| formula | space group | system | theory | volume [Å³ per atom] | experiment |
|---|---|---|---|---|---|
| marcasite-type OsP2 | Pnnm | +2% uniaxial strain along [100] | r2SCAN meta-GGA | 14.9 | unstrained OsP2 (Pnnm): volume 14.45 Å³/atom (120 K, diffraction) |